r2SCAN meta-GGA run on ordered AgAl0.5Ga0.5ClBr3 (P1) (remark: doubtful) finished: reciprocal of the direction-averaged inverse hole effective mass = 2.505 mₑ
GGA-PBEsol run on BaRh2Zn(10-10) (R-3m), 7.7 Å thick film finished: E_surf = 1.35 J/m2
PBEsol+D3(BJ) run on RbBaBr3 (Pmmn) finished: ΔEf = -2.47 eV atom⁻¹
GGA-PBEsol run on Rb2LiVS4 (Fddd) finished: atomic volume = 27.0 Å³ per atom [measured: volume = 27.53 Å³/atom (diffraction)]
AM05 run on CaMg4Ag2 (P4_2/mnm), neutral Mg-site vacancy, 28-atom supercell, referenced to the pure elements (remark: doubtful: it includes the strain energy of another functional's geometry) finished: energy of formation = 1.41 eV
HSE06 hybrid DFT run on ordered InP0.625Sb0.375 (Pm) finished: calculated ε(lowest unoccupied) − ε(highest occupied) = 0.049 eV
SOGGA run on CaSnZnCdO4 (Pm) finished: max. Γ phonon freq. (computed cell) = 536.4 cm-1
rVV10 run on SnB2O3F2 (P31m), sheet, N = 5 layers finished: average nearest-neighbour interatomic distance = 1.545 Å, vertical height h between the lowest and highest atoms = 22.81 Å, average spacing between neighboring layers = 4.872 Å